Calculated properties

LuRu in Pm-3m, (310) surface / r2SCAN / work function: 3.51 eV
VMn2C in Pnma, (021) surface / r2SCAN / work function: 4.18 eV
MoAl12 in #204, (3 1 0) facet / r2SCAN / work function: 4.20 eV
CaIn2Sb2 in #166, (10-14) facet / r2SCAN+rVV10 / work function: 3.68 eV
TaNb4Fe4As4 in #87, (0 0 1) facet / r2SCAN / work function: 4.15 eV
Co6NiGe in Fm-3m, (110) surface / r2SCAN / work function: 4.44 eV
TaMn2Fe6 in #148, (02-21) facet / r2SCAN / work function: 4.19 eV
LiTa3N4 in #58, (2 1 1) facet / r2SCAN / work function: 4.10 eV
Nb5MoBiSb in #25, (1 2 0) facet / r2SCAN / work function: 4.08 eV
rock-salt CdTe in Fm-3m, (100) surface / r2SCAN+rVV10 / work function: 5.05 eV; vs observed: CdTe (F-43m): work function = 5.7 eV (p-type, approximate value)
Co2Be in #140, (1 1 1) facet / PBEsol / work function: 4.70 eV
Cr3Te4 in #12, (0 0 1) facet / r2SCAN / work function: 5.23 eV; vs observed: Cr3Te4 (C2/m): work function = 5.49 eV (film, 7 nm, synchrotron photoemission)
Li2VN2 in #137, (2 0 3) facet / r2SCAN / work function: 2.42 eV
Sm2Cr2Co15 in R-3m, (10-11) surface / r2SCAN / work function: 3.72 eV
Fe5Co2Al7 in #10, (3 0 -2) facet / r2SCAN / work function: 4.71 eV
Ti2O3 in #70, (1 0 3) facet / r2SCAN / work function: 2.95 eV; vs observed: Ti2O3 (R-3c): work function = 3.9 eV (single crystal, (10-12) face, UHV cleaved)